Within r2SCAN+rVV10, monoclinic ICl₃ (P2₁/c, monoclinic) is found to have an E_form of -0.36 eV/atom. In experiments on ICl3 (P-1), the formation enthalpy is -89.5 kJ/mol (298 K).
A random alloy of Co0.5Ni0.5Si (P213) was studied in DFT (r2SCAN), where its E_form equals -0.44 eV/atom.
Within DFT (r2SCAN), NaCl-type GaTe is found to have an E_form of -0.22 eV/atom. Measurements on GaTe (C2/m) find a formation enthalpy of -78 kJ/mol (298 K, calorimetry).
HfZrAu (I4mm) was studied in DFT (r2SCAN), where its E_form equals -0.46 eV/atom.
Within DFT (r2SCAN), Ba2Gd2O5 (P4mm) is found to have an E_form of -3.21 eV/atom.
A random alloy of Sn0.636Zr0.364Se2 (P-3m1) was studied in r2SCAN+rVV10, where its E_form equals -0.81 eV/atom.
A disordered solid solution of Mo₀.₅V₀.₅ (Im-3m, cubic) was studied in DFT (r2SCAN), where its E_form equals -0.10 eV/atom.
Within DFT (r2SCAN), hexagonal UCr₆P₄ (uranium chromium phosphide) (P-6m2, hexagonal) is found to have an E_form of -0.55 eV/atom.
Within r2SCAN+U, monoclinic HfV₂O₆ (hafnium vanadium oxide) (C2/m, monoclinic) is found to have an E_form of -2.89 eV/atom.
Within DFT (r2SCAN), hexagonal SrCa₅Cd₃ intermetallic (P6₃/mcm, hexagonal) is found to have an E_form of -0.21 eV/atom.
orthorhombic Bi₂WO₆ (bismuth tungsten oxide) (Aea2, orthorhombic) was studied in DFT (r2SCAN), where its E_form equals -1.84 eV/atom. Experimentally, Bi2WO6 (Pca21) has a formation enthalpy of -1441 kJ/mol (oxide-melt solution calorimetry).
tetragonal InGaN₂ (indium gallium nitride) (I-42d, tetragonal) was studied in DFT (r2SCAN), where its E_form equals -0.34 eV/atom.
triclinic AgBiP₂S₆ (P-1, triclinic) was studied in r2SCAN+rVV10, where its E_form equals -0.35 eV/atom.
monoclinic SrC₂ was studied in DFT (r2SCAN), where its E_form equals -0.14 eV/atom. Measurements on SrC2 (tetragonal, I4/mmm) find a formation enthalpy of -84.5 kJ/mol (298 K).
CuTi2O2(PO4)2 (P21/c) was studied in DFT (r2SCAN), where its E_form equals -2.57 eV/atom.
Within DFT (r2SCAN), monoclinic Ca₂FePtO₆ (calcium iron platinum oxide) (P2₁/c, monoclinic) is found to have an E_form of -1.99 eV/atom.
Within DFT (r2SCAN), triclinic V₉Te₈ (vanadium telluride) (P1, triclinic) is found to have an E_form of -0.54 eV/atom.
A disordered solid solution of Sr₂Cu₀.₅Pd₀.₅O₃ (Immm, orthorhombic) was studied in DFT (r2SCAN), where its E_form equals -2.30 eV/atom.
Within DFT (r2SCAN), δ-WO₃ is found to have an E_form of -2.31 eV/atom. In experiments on WO3 (P-1), the formation enthalpy is -843 kJ/mol (triclinic).
hexagonal Mg₁₅Cr intermetallic (P-6m2, hexagonal) was studied in DFT (r2SCAN), where its E_form equals 0.03 eV/atom.
A disordered solid solution of Mn₀.₃₆₇Al₀.₆₃₃As (F-43m, cubic) was studied in DFT (r2SCAN), where its E_form equals -0.42 eV/atom.
Within DFT (r2SCAN), a disordered solid solution of SrON (I4/mmm, tetragonal) is found to have an E_form of -1.24 eV/atom.
A random alloy of Bi1.278Au0.722Se3 (R-3m) was studied in r2SCAN+rVV10 (remark: The cell didn't keep the structure that is given, since its atoms moved up to 1.1 Å from their sites, so its values are those of a distorted form; Its Au was calculated without spin, though such an ion may have a moment. In our three tests the state with spin was the lower, so these values may be a wrong state's), where its E_form equals -0.22 eV/atom.
A disordered solid solution of Pb₀.₁₄₃Zn₀.₈₅₇Se (F-43m, cubic) was studied in DFT (r2SCAN) (remark: The cell didn't keep the structure that is given, since its atoms moved up to 1.3 Å from their sites, so its values are those of a distorted form), where its E_form equals -0.75 eV/atom.